First-principles data

DFT-PBEsol predicts that Al₃Co₂Fe₂Si in P4mm (2 + 2 superlattice) has a volume of 11.1 Å³ per atom. DFT (LDA) predicts that NbRu₃ in P6₃/mmc has a density of states within about 0.4 eV of the Fermi level of 1.169 states/eV per atom. PET-OMat-S (machine-learned potential) gives IrMoPt₅W in Amm2 (1 + 1 superlattice) a bulk modulus of 272 GPa. CHGNet 0.3.0 (machine-learned potential) gives zincblende HgSe a bulk modulus of 45 GPa. In experiments on it, the bulk modulus is 50 GPa. vdW-DF-cx predicts that CHf₂Zr₂ in P4mm (2 + 2 superlattice) has a density of states within about 0.4 eV of the Fermi level of 1.127 states/eV per atom. DFT (r2SCAN) gives α-cristobalite SiO2 in P41212 a volume of 14.4 Å³ per atom. Measurements on it find a volume of 14.35 Å³/atom (diffraction). OFR2 gives La2Pd4Sb2AsP in P-4m2 (1 + 1 superlattice) a density of states within about 0.4 eV of the Fermi level of 0.387 states/eV per atom. hybrid DFT (HSE06) predicts that InS₃Sc₃Se₃ in R3 (2 + 2 superlattice) has a computed band gap of 1.91 eV. DFT (r2SCAN) predicts that GaRuSc in Imma has a formation energy of -0.64 eV per atom. MACE-MPA-0 (machine-learned potential) predicts that RhSSb in P2₁3 has a formation energy of -0.58 eV per atom. DD-RSH-CAM gives Cd₂S₂SeTeZn₂ in C2 (1 + 1 superlattice) a computed band gap of 2.20 eV. PET-OMat-S (machine-learned potential) predicts that SnMgSeTe in P63mc has a formation energy of -0.64 eV per atom. MACE-MPA-0 (machine-learned potential) gives PdPtB in Pmn21 (1 + 1 superlattice) (remark: doubtful: it relaxed to a cell whose proportions differ from the given one's by over 8%) an elastic Debye temperature of 247.1 K. PET-OMat-S (machine-learned potential) predicts that TaCoIr in Pmmm (1 + 1 superlattice) has a formation energy of -0.43 eV per atom. TASK gives InCl in Fm-3m a hole mass (harmonic mean over directions) of 0.370 m_e. DFT (r2SCAN) gives Co₂GeMn₂Si in P3̄m1 (2 + 2 superlattice) a magnetic moment of 1.41 μB per atom. DFT-PBEsol gives Co₃RuTaTi in R3m a density of states within about 0.4 eV of the Fermi level of 1.386 states/eV per atom. MACE-MPA-0 (machine-learned potential) predicts that Hf2Zn in I4/mmm has a volume of 19.7 Å³ per atom. DFT (r2SCAN) predicts that Ti6InSn in Pmm2 (1 + 1 superlattice) has a density of states within about 0.4 eV of the Fermi level of 1.009 states/eV per atom. CHGNet 0.3.0 (machine-learned potential) predicts that Hg₂SSe in P4̄m2 (3 + 3 superlattice) has a bulk modulus of 47 GPa. hybrid DFT (HSE06) predicts that CaO has an electron effective mass of 0.54 electron masses. In the lab, CaO (phase not stated) shows an electron mass of 0.68 m_e (700 to 800 K, polaron, Hall mobility). PBEsol+SOC gives Cd₃Tm in Pm3̄m a density of states within about 0.4 eV of the Fermi level of 2.338 states/eV per atom, a largest spin moment on one atom of 1.126 μB and a largest orbital moment on one atom, in size of 2.268 μB. WC gives BiNbTi in P4/nmm (remark: doubtful: the average over energy may be far from the value at the Fermi level itself, and can even change the other way) a density of states within about 0.4 eV of the Fermi level of 0.733 states/eV per atom. PET-OMat-S (machine-learned potential) gives C₂CrMo₂N₂Ti in P3m1 (1 + 1 superlattice) a formation energy of -0.43 eV per atom. HSE06+D3(BJ) predicts that HfS₈Sn₂Zr in P2₁/m (2 + 2 superlattice) has an onset of strong absorption (10 per μm) of 2.346 eV, a reflectance at 589 nm of 28.12 %, a refractive index at 589 nm of 3.236, an extinction coefficient at 589 nm of 0.254, a refractive index at 193 nm of 3.043 and an extinction coefficient at 193 nm of 1.649. r2SCAN+SOC gives Al₄FeMn in P4/mmm a density of states within about 0.4 eV of the Fermi level of 0.584 states/eV per atom, a largest spin moment on one atom of 2.485 μB and a largest orbital moment on one atom, in size of 0.030 μB. DFT (r2SCAN) predicts that Cu4Ge2TeSSe4 in Cm (1 + 1 superlattice) has a mean distance from S to its 4 nearest neighbours of 2.334 Å and a mean distance from Te to its 4 nearest neighbours of 2.584 Å. rev-vdW-DF2 gives CuGeLaZn₂ in Imm2 a density of states within about 0.4 eV of the Fermi level of 0.389 states/eV per atom. DFT-PBEsol predicts that NiSi in Pmmn has a computed band gap of 0.00 eV. Experiment gives NiSi (Pnma) a band gap of 0 eV (a metal, no gap). MACE-MPA-0 (machine-learned potential) predicts that CoScZn in Imma has a formation energy of -0.30 eV per atom. LAK predicts that Ir₃Nb₂Ru₃ in P6̄m2 (1 + 1 superlattice) has a density of states within about 0.4 eV of the Fermi level of 0.924 states/eV per atom. WC predicts that NiPtTi₄ in P4/nmm (2 + 2 superlattice) has a density of states within about 0.4 eV of the Fermi level of 0.837 states/eV per atom.